When the YAlCO(11-20) surface in P63mc (6.9 Å film) is calculated with GW (G₀W₀@r2SCAN), the calculated smallest direct gap is 2.839 eV.

We ran HISS on the (010) surface of ScIn2GaN4 in Cm (8.0 Å film) and found that its calculated smallest direct gap is 0.629 eV.

When a freestanding sheet of TeSe2 in C2/m (3 layers) is calculated with rVV10, the calculated smallest direct gap is 0.835 eV.

When the Na4InBr5(100) surface in I4/m (4.8 Å film) is calculated with HSE06 hybrid DFT, the calculated smallest direct gap is 2.791 eV.

When the SrSnF6(001) surface in Fm-3m (8.7 Å film) is calculated with HISS+SOC, the calculated smallest direct gap is 8.861 eV.

When the (010) surface of Pb2Sn2HgS5 in Cm (6.2 Å film) is calculated with HISS+SOC, the calculated smallest direct gap is 1.330 eV.

We ran HISS on the GaAlPSb(010) surface in Cm (8.2 Å film) and found that its calculated smallest direct gap is 1.991 eV.

We ran GW (G₀W₀@PBEsol) on CdTiTeO6 in P312 and found that its calculated smallest direct gap is 4.403 eV.

We ran r2SCAN+D3(BJ)-ATM on a freestanding sheet of BiSb3Se4Te2 in Cm (2 layers) and found that its calculated smallest direct gap is 0.903 eV.

When the Ge5S2SeTe2(010) surface in Cm (4.0 Å film) is calculated with r2SCAN meta-GGA, the calculated smallest direct gap is 1.206 eV.

When a sheet of Sb2AsS2 in C2/m (3 layers) is calculated with HSE06+D3, the calculated smallest direct gap is 1.246 eV.

We ran HISS on the (10-11) surface of Sn3As2S6 in P-3 (4.4 Å film) and found that its calculated smallest direct gap is 1.520 eV.

We ran HSE06 hybrid DFT on the (10-10) surface of BaTlSb in P63mc (8.4 Å film) and found that its calculated smallest direct gap is 0.734 eV.

We ran HSE06 hybrid DFT on double perovskite La2ZnTiO6 and found that its calculated smallest direct gap is 4.747 eV. Measurements on it find a band gap of 3.9 eV (powder, diffuse reflectance).

When the SrGaTaO5(010) surface in C2/c (9.2 Å film) is calculated with r2SCAN meta-GGA, the calculated smallest direct gap is 1.975 eV.

We ran HISS on high-pressure orthorhombic FeP4 and found that its calculated smallest direct gap is 2.483 eV. In experiments on FeP4 (monoclinic, P21/c), the band gap is 0.32 eV (300 K, thermal gap, twice the resistivity activation energy, resistivity vs temperature).